Simulation summary

According to SCC-DFTB (tight binding), Ag (silver) (at 10 GPa) has a calculated energy gap of 0.0 eV. In experiments on Ag (Fm-3m) at ambient pressure, the band gap is 0 eV (a metal, no gap).